Simulation summary

r²SCAN+D3 predicts that chalcopyrite ZnSnP2 in I-42d has a polycrystalline shear modulus G of 44.2 GPa, an isotropic Young's modulus of 111 GPa, an orientation-averaged Poisson's ratio of 0.258, an elastic tensor component C11 of 115 GPa, an elastic tensor component C12 of 56.7 GPa and an elastic tensor component C13 of 56.9 GPa.
r²SCAN0 gives NaI in Fm-3m a polycrystalline shear modulus G of 10.0 GPa, an isotropic Young's modulus of 25.1 GPa, an orientation-averaged Poisson's ratio of 0.253, an elastic tensor component C11 of 35.0 GPa, an elastic tensor component C12 of 7.9 GPa and an elastic tensor component C13 of 7.9 GPa. As measured, NaI (Fm-3m) has a shear modulus of 8.59 GPa, a Young's modulus of 21.85 GPa (NaCl structure, polycrystal, 298 K, Voigt-Reuss-Hill average of single-crystal constants, from single-crystal elastic constants), a Poisson's ratio of 0.27 (cubic, polycrystal, 293 K), a C11 of 30.07 GPa (300 K) and a C12 of 9.12 GPa (300 K).
r²SCAN+rVV10 predicts that face-centered cubic palladium has a polycrystalline shear modulus G of 62.3 GPa, an isotropic Young's modulus of 169 GPa, an orientation-averaged Poisson's ratio of 0.356, an elastic tensor component C11 of 250 GPa, an elastic tensor component C12 of 169 GPa and an elastic tensor component C13 of 169 GPa. Experimentally, it has a shear modulus of 43 GPa (polycrystal, 298 K, coarse-grained, ultrasonic), a Young's modulus of 117 GPa (cold worked), a Poisson's ratio of 0.39 (fcc, 298 K, annealed), a C11 of 227 GPa (cubic, single crystal, 298 K, adiabatic) and a C12 of 176 GPa (cubic, single crystal).
optB88-vdW gives garnet-type Al₂Co₃Si₃O₁₂ a polycrystalline shear modulus G of 87.4 GPa, an isotropic Young's modulus of 225 GPa, an orientation-averaged Poisson's ratio of 0.286, an elastic tensor component C11 of 296 GPa, an elastic tensor component C12 of 114 GPa and an elastic tensor component C13 of 114 GPa.